Computed values

Crystal & Symmetry & Case & Functional & Remark & Result & measured \\
\hline
bcc Mo & - & - & LDA & - & Voigt-Reuss-Hill Poisson ratio ν_VRH 0.309; longitudinal wave velocity of the polycrystalline aggregate 6.616 km/s; polycrystalline shear wave velocity 3.478 km/s; θD from the mean sound velocity 469.0 K & Poisson's ratio = 0.293 (bcc), longitudinal speed of sound = 6.29 km/s (293 K), transverse speed of sound = 3.41 km/s (bcc, at 2.25 MHz), Debye temperature = 380 K (bcc, 298 K) \\
GaAlSb2 & P21/m & - & PBEsol & - & ΔEf 0.0 eV/atom & - \\
B4NP2As & #160 & - & r²SCAN & - & volume 11 Å3/atom & - \\
Li3AlGa2O6 & #162 & - & PBEsol & without LO-TO splitting & highest-frequency Γ mode without LO–TO splitting 667 cm-1 & - \\
Au2ZnSiTe4 & #121 & - & r²SCAN & - & ρ 7.045 g/cm³; average nearest-neighbour interatomic distance 2.622 angstrom; length of lattice vector a 6.131 angstrom; unit cell dimension c 12.51 angstrom; Au-site bond length averaged over the 4 nearest neighbours 2.714 angstrom & - \\
RbPbIrH6 & P3m1 & - & PET-OMat-S (machine-learned potential) & - & wavenumber of the lowest-lying optical phonon at the Brillouin zone centre (negative if imaginary) 73.35 cm-1 & - \\
MnV3Se8 & #164 & - & vdW-DF-cx & - & net magnetization 0.5 μB/atom & - \\
ScGaAlN3 & I4mm & - & PBEsol & - & reciprocal of the direction-averaged inverse hole effective mass 0.311 mₑ; Hill-averaged shear modulus GH 155.7 GPa; E_VRH 378.9 GPa; C11 446.4 GPa; C12 51.36 GPa & - \\
IrGa & #62 & - & PBEsol & - & bulk modulus 216 GPa & - \\
BaRuIrAs2 & #119 & - & HSE06 & - & theoretical bandgap 0.0 eV & - \\
MnVF6 & #148 & - & M06-SX & - & net magnetization 0.8 μB/atom & - \\
CoBiS & #31 & - & TM & - & volume 18 Å3/atom & - \\
scheelite-type CaMoO4 & - & +3% biaxial strain in the (110) plane & HSE06 & - & theoretical Eg^dir 4.811 eV & unstrained CaMoO4 (I41/a): band gap = 4.76 eV (single crystal, optical absorption edge) \\
Cd5STe4 & I-4 & - & SG4 & doubtful & orientationally averaged electronic relative permittivity εr,∞ 8.648; zero-frequency electronic refractive index (directional average) 2.941 & - \\
Cs2NaWF6 & #225 & - & PET-MAD-S 1.6 (machine-learned potential) & - & ΔEf -2.6 eV/atom & - \\
Cu2TlGaSe4 & #82 & - & HSE06 & - & theoretical bandgap 0.4 eV & - \\
Li4RaSb2 & #166 & +1% biaxial strain in the (0001) plane, other dimensions held & HSE06 & - & theoretical Eg^dir 1.598 eV; energy relative to the unstrained structure 1.289 meV atom⁻¹; avg. in-plane stress (+ = tension) 0.790 GPa & - \\
ZrFePt2 & #12 & - & r²SCAN & - & volume 16 Å3/atom & - \\
CaRu2GeP & #42 & - & r²SCAN & - & volume 17 Å3/atom & - \\
SrCaCuGa & #38 & - & HISS & - & electronic density of states near the Fermi level (within about 0.2 eV) 0.611 states/eV per atom; mean Fermi velocity ⟨vF⟩ 5.122 10⁵ m/s & - \\
La2GeSi & #38 & - & PBEsol & - & volume 25 Å3/atom & - \\
K6OTe2 & #225 & - & HSE06 & - & ρ 2.708 g/cm³; average nearest-neighbour interatomic distance 2.789 angstrom; length of lattice vector a 10.74 angstrom; average first-shell bond length around the K site 2.499 angstrom & - \\
3R-MoS2 & R3m & +3.6% shear strain between [1-100] and [0001] & r2SCAN+D3(BJ) & without LO-TO splitting & highest-frequency Γ mode without LO–TO splitting 471 cm-1 & unstrained MoS2 (P63/mmc): highest zone-centre phonon = 470 cm⁻¹ (300 K, infrared reflectivity) \\
Hf6TeSe3 & #38 & +1% biaxial strain in the (001) plane & r2SCAN+D3(BJ) & without LO-TO splitting & highest-frequency Γ mode without LO–TO splitting 202 cm-1 & - \\
Pb2Sn2Se2STe & #8 & +3% biaxial strain in the (001) plane, other dimensions held & DD-r2SCANH & - & theoretical Eg^dir 0.857 eV & - \\
CaCu2Sn2 & #12 & on the lattice of SrCu2Sn2 & HSE06 & - & wavenumber of the lowest-lying optical phonon at the Brillouin zone centre (negative if imaginary) 90.30 cm-1 & - \\
Na3InP2O8 & C2/m & - & SevenNet-0+D3(BJ) (machine-learned potential) & - & volume 12 Å3/atom & Na3InP2O8 (P21/m): volume = 11.85 Å³/atom (diffraction) \\
Hf4TeS & #38 & - & r²SCAN & - & volume 21 Å3/atom & - \\
4H-SiC & P63mc & - & non-SCC DFTB (tight binding) & - & volume 11 Å3/atom & SiC (R3m): volume = 10.34 Å³/atom (diffraction) \\
Sc3Ru2Tl & #123 & - & PBEsol & - & wavenumber of the lowest-lying optical phonon at the Brillouin zone centre (negative if imaginary) 65.73 cm-1 & - \\
Zn3SnTe4 & I-42m & - & r²SCAN & - & volume 32 Å3/atom & - \\
Pd2PtCu & #123 & on the lattice of Pd2PtAu & r²SCAN & - & average nearest-neighbour interatomic distance 2.748 angstrom; Cu-site bond length averaged over the 12 nearest neighbours 2.753 angstrom & - \\